| formula | symmetry | system | functional | remark | result | lab value |
|---|---|---|---|---|---|---|
| MgZnSe2 | P3m1 | - | GLLB-SC | - | average electron effective mass 0.17 m_e | - |
| zinc(II) oxide (ZnO) | F-43m | +2% biaxial strain in the (001) plane | DFT-PBEsol | - | Poisson's ratio (Voigt–Reuss–Hill average) 0.372; vL (polycrystal) 5.822 km s⁻¹; polycrystalline transverse sound velocity 2.625 km s⁻¹; ΘD (elastic) 386.5 K | unstrained ZnO (P63mc): Poisson's ratio 0.34, longitudinal speed of sound 6.33 km/s, transverse speed of sound 2945 m/s (single crystal, thickness shear mode); unstrained ZnO (wurtzite, P63mc): Debye temperature 416 K (extrapolated to 0 K) |
| gallium(III) arsenide (GaAs) | - | +3% biaxial strain in the (001) plane | DFT-PBEsol | - | ΘD (elastic) 324.5 K | unstrained GaAs (zincblende, F-43m): Debye temperature 344 K (300 K) |
| aluminium diboride (AlB2) | P6/mmm | - | AM05 | - | DOS within ~0.2 eV of EF 0.123 states/eV per atom; free-carrier plasma energy averaged over all directions 9.019 eV; Drude ħω_p (ab-plane component) 8.339 eV; intraband plasma energy for polarisation parallel to the c axis 10.24 eV; ρ × λ (directional average) 9.056 10⁻¹⁶ Ω m²; basal-plane ρλ 10.89 10⁻¹⁶ Ω m² | - |
| NaCl-type cadmium(II) selenide | - | - | WC | doubtful | DOS within ~0.2 eV of EF 0.204 states/eV per atom | - |
| defect chalcopyrite CdGa2S4 | I-4 | at 1.5 GPa | DFT-PBEsol | - | theoretical minimum direct band gap 2.245 eV | CdGa2S4 (thiogallate, I-4) at ambient pressure: smallest direct gap 3.25 eV (300 K, forbidden transition, optical) |
| 1T-palladium ditelluride | - | -1.5% uniaxial strain along [11-20] | DFT-PBEsol | - | volume 24 A^3/atom | unstrained PdTe2 (P-3m1): volume 23.90 Å³/atom (113 K, diffraction) |
| B6TaTi2 | R-3m | - | DFT-PBEsol | - | E_form -1.0 eV atom⁻¹ | - |
| 2H-SiC | P63mc | +1.5% biaxial strain in the (10-10) plane | DFT-r2SCAN | - | theoretical Eg 2.5 eV | unstrained SiC (2H, P63mc): band gap 3.33 eV (indirect, exciton gap) |
| zinc(II) selenide (ZnSe) | - | - | GW (G0W0 from PBE) | - | theoretical Eg 2.4 eV | band gap 2.67 eV (300 K, direct) |
| rock-salt sodium bromide | - | at 2 GPa | DFT-PBE | - | mh* (harmonic average over directions) 0.908 m_e | - |
| Cd2SSe | P-4m2 | - | PET-OMAD-S (machine-learned potential) | - | GH 14.99 GPa; Hill-averaged Young's modulus 41.22 GPa; highest Gamma-point phonon wavenumber of the calculated cell 264.4 cm-1; mixing energy relative to CdS and CdSe in the F-43m structure 5.216 meV/atom; Poisson's ratio (Voigt–Reuss–Hill average) 0.375; vL (polycrystal) 3.766 km s⁻¹ | - |
| zinc-blende cadmium(II) sulfide | - | +1% biaxial strain in the (111) plane | DFT (LDA) | - | theoretical minimum direct band gap 0.789 eV | unstrained CdS (zincblende, F-43m): band gap 2.4 eV (300 K, direct) |
| rock-salt BaS | Fm-3m | +1% biaxial strain in the (001) plane | DFT-PBEsol | - | theoretical minimum direct band gap 2.137 eV | unstrained BaS (NaCl type, Fm-3m): smallest direct gap 3.94 eV (single crystal, 2 K, direct gap at X point) |
| CMoZr2 | P63/mmc | - | DFT-PBEsol | - | volume 16 A^3/atom | - |
| HfV3N4 | P4/mmm | on the lattice of HfTi3N4 | DFT-PBEsol | - | mean NN distance 2.041 Å; average of the 6 shortest interatomic distances from the V site 2.142 Å | - |